DFT results

[DFT (PBE)] ordered Hg0.375Zn0.625S (Pm, no. 6): theoretical direct gap Eg,dir = 1.117 eV
[revTPSS] GeO6Si2 (C222, no. 21), [010] axis strained uniaxially by +1%: theoretical VBM–CBM gap = 4.89 eV
[GFN1-xTB (tight binding)] beta1-Ni3Si, under biaxial strain of +2.4% in the (111) plane: lowest Γ-point phonon frequency excluding acoustic modes (imaginary reported as negative) = -90.19 1/cm
[DFT-LDA] Ga2AlP3 (Imm2): volume per atom = 19.7 A^3/atom
[PET-OMat-S+D3(BJ) (machine-learned potential)] AlGaSe4Zn (I-4, no. 82): lowest Γ-point phonon frequency excluding acoustic modes (imaginary reported as negative) = 78.15 1/cm
[DFT (PBEsol)] tetragonal SrTiO3 (I4/mcm), +3% uniaxial strain along [001], other dimensions held (remark: doubtful): hole effective mass mh* harmonically averaged over directions = 1.648 m_e
[optB88-vdW] Co4FeNi (P3m1, no. 156): magnetic moment per atom = 1.56 μB per atom
[PBE+D3(BJ)] BiSbSr4 (Fmm2, no. 42): volume per atom = 37.5 A^3/atom
[SevenNet-l3i5 (machine-learned potential)] tetragonal BaO3Ti, [110] axis strained uniaxially by -1.2%: volume per atom = 13.4 A^3/atom; vs expt.: unstrained BaO3Ti (P4mm): volume 12.86 Å³/atom (diffraction)
[PBE+D3(BJ)] 4H-S2Sn: total energy with respect to the I-42d structure = -112.8 meV atom⁻¹
[DFT (PBEsol)] Au5Na (P6/mmm, no. 191): total DOS at the Fermi energy = 0.233 states/eV per atom
[DFT (PBE)] Cr3Ge (Pm-3m) (remark: doubtful): mean magnitude of the group velocity on the Fermi surface = 2.328 10⁵ m/s
[Stillinger-Weber (force field)] Hg2SeTe (P3m1): volume per atom = 30.8 A^3/atom
[PBE+U] Ca2CrInO5 (Ima2, no. 46): lattice constant a = 15.06 angstrom, cell parameter along the b axis = 5.842 angstrom, c = 5.915 angstrom
[GLLB-SC] HfO8Si2Zr (Amm2, no. 38), under 6 GPa pressure: me* = 0.43 m_e
[DFT (PBE)] AlCsHf2OS5 (Amm2, no. 38): theoretical direct gap Eg,dir = 1.406 eV